Calculated properties

Zr2Fe in I4/mcm / r2SCAN / a-axis length 6.227 Å / c-axis lattice parameter 5.748 Å / density ρ 7.101 g/cc / mean nearest-neighbour (NN) spacing 2.698 Å / mean nearest-neighbour (NN) distance of iron for a coordination number of 10 2.733 Å [measured: a = 6.385, c = 5.596 Å (diffraction)]